Calculated properties

[DFT-PBEsol] trigonal Te (P3221), (0001) facet, 15.9 Å thick film: mean NN distance = 2.848 Å, slab thickness between the outermost nuclei = 13.11 Å, shortest interatomic distance = 2.771 Å
[DFT-PBE] In2CS (R3m): atomic volume = 21.6 Å³/atom
[DFT-r2SCAN] BP (P63/mmc), sheet, 1 layer: valence band maximum below the vacuum level = 5.28 eV
[MACE-MPA-0 (machine-learned potential)] NbAl2Ga intermetallic (I-4m2): atomic volume = 15.5 Å³/atom
[DFT-PBEsol] ordered Sr0.5Ca1.5ZnN2 (Amm2): formation energy per atom = -0.75 eV per atom
[DFT-PBEsol] copper oxide (CuO) (P42/mmc), (101) facet, 7.6 Å thick film: work function = 5.44 eV; vs experimental value: CuO (C2/c): work function 5.34 eV (photoelectric threshold of semiconductor, surface possibly not fully clean)
[DFT-PBEsol] PbMg5Te2Se4 (Cm): formation energy per atom = -0.91 eV per atom
[DFT-PBEsol] body-centered cubic K, (111) facet, 16.6 Å thick film (remark: doubtful: the k-mesh, or the interpolation on it, may be too coarse): electronic density of states near the Fermi level (within about 0.2 eV) = 0.903 states/eV per atom
[vdW-DF-cx] cesium titanium fluoride (CsTiF3) (Pm-3m) (remark: doubtful): electronic density of states near the Fermi level (within about 0.4 eV) = 0.543 states/eV per atom, spin polarization near E_F = 99.99 %
[HSE06@PBE] orthorhombic GeSe, two-dimensional structure, 3L: computed bandgap = 1.56 eV; vs experimental value: GeSe (Pnma): band gap 1.26 eV (nanostructure, 4 layers, diffuse reflectance)
[DFT-r2SCAN] strontium gold oxide (SrAu2O4) (I41/a), V_Au (q = 0) center, supercell size: 28 atoms, reference: pure elements: defect formation energy = 4.60 eV
[WC] monoclinic ZrO2, (010) facet, 5.2 Å thick film: conduction band minimum below the vacuum level = 0.89 eV; vs experimental value: ZrO2 (phase not stated): electron affinity 2.4 eV
[PET-MAD-S 1.6 (machine-learned potential)] ordered Rb0.4K0.6Cl (C2/m), (010) facet, 10.7 Å thick film: E_surf = 0.24 J/m2
[PW91] lanthanum aluminum oxide (LaAlO3) (I4/mcm), (100) facet, 8.1 Å thick film (remark: doubtful: it includes the strain energy of another functional's geometry): E_surf = 1.37 J/m2
[DFT (LDA)] TiTaCoAl3 intermetallic (Amm2) (remark: doubtful: it includes the strain energy of another functional's geometry): formation energy per atom = -0.37 eV per atom
[DFT-r2SCAN] BGaAlP3 (Imm2), (010) facet, 7.2 Å thick film: valence band maximum below the vacuum level = 5.24 eV